Calculated properties

When gold incorporated on the platinum sublattice (site 2 of 2) in As2PtSi3 (P1) (1 in 6) is calculated with r2SCAN, the a-axis lattice constant is 5.000 Å, the lattice parameter b is 5.706 Å, the unit-cell parameter c is 8.348 Å, the mean distance between the dopant and its 6 nearest neighbours is 2.549 Å and the relative change in mean atomic volume is 1.121 %.
We ran r2SCAN on CuGa4InSe8 (P-42m) and found that its a-axis lattice constant is 5.493 Å and its unit-cell parameter c is 11.45 Å.
When InLa3NiS7 (P63) is measured, a = 10.147, c = 6.283 Å (173 K, X-ray diffraction). We ran r2SCAN on InLa3NiS7 (P6_3) (remark: not the ground state) and found that its a-axis lattice constant is 10.11 Å and its unit-cell parameter c is 6.390 Å.
We ran r2SCAN on Mg5ZnIn2 (C2/m) and found that its a-axis lattice constant is 6.272 Å, its lattice parameter b is 6.272 Å and its unit-cell parameter c is 9.250 Å.